GGA-PBE predicts that TaNb2N3 [Cmcm, #63] (Cmcm order with 56% unlike pairs) has a volume of 10.7 Å³/atom.
DFT-LDA gives NbSn2S6 [P-3m1, #164] a volume of 20.3 Å³/atom.
PET-OMAD-S (machine-learned potential) gives Sr2HfNbO6 [P4/mmm, #123] a volume of 13.4 Å³/atom.
SevenNet-l3i5 (machine-learned potential) predicts that WGeSi [P4/mmm, #123] has a volume of 14.6 Å³/atom.
PET-OMat-S (machine-learned potential) gives CoPtPdNi [Cmmm, #65] a volume of 13.4 Å³/atom.
GGA-PBEsol predicts that FePt3B4 [Cm] has a volume of 10.0 Å³/atom.
r²SCAN predicts that Cd3Hg2Te5 [R3m, #160] has a volume of 35.4 Å³/atom.
PET-OMAD-S (machine-learned potential) predicts that Cu2Cl3 [R-3c, #167] has a volume of 17.4 Å³/atom.
PET-OMAD-S+D3(BJ) (machine-learned potential) predicts that BaCaHfTiO6 [I-4, #82] has a volume of 12.4 Å³/atom.
optB88-vdW gives GeBiSbTe4 [I-4m2, #119] a volume of 33.3 Å³/atom.
PET-MAD-S 1.6 (machine-learned potential) gives Mg3S2Se [P3m1, #156] (at 3 GPa) a volume of 22.7 Å³/atom.
MACE-MPA-0 (machine-learned potential) predicts that La2MoN2O2 [P-6m2, #187] has a volume of 16.3 Å³/atom.
MACE-MPA-0 (machine-learned potential) predicts that tetragonal perovskite monostrontium ruthenate [I4/mcm, #140] (+0.8% biaxial strain in the (001) plane) has a volume of 12.6 Å³/atom. As measured, unstrained SrRuO3 (Pnma) has a volume of 12.08 Å³/atom (diffraction).
GGA-PBEsol gives 2H delafossite copper indium oxide (+1% uniaxial strain along [0001]) a volume of 13.7 Å³/atom. In the lab, unstrained CuInO2 (R-3m) shows a volume of 13.60 Å³/atom (diffraction).
MACE-MPA-0 (machine-learned potential) gives GdYO2 [R3m, #160] a volume of 19.2 Å³/atom.
SevenNet-0 (machine-learned potential) predicts that Li2IrReO6 [R3, #146] (-2% biaxial strain in the (0001) plane) has a volume of 10.0 Å³/atom.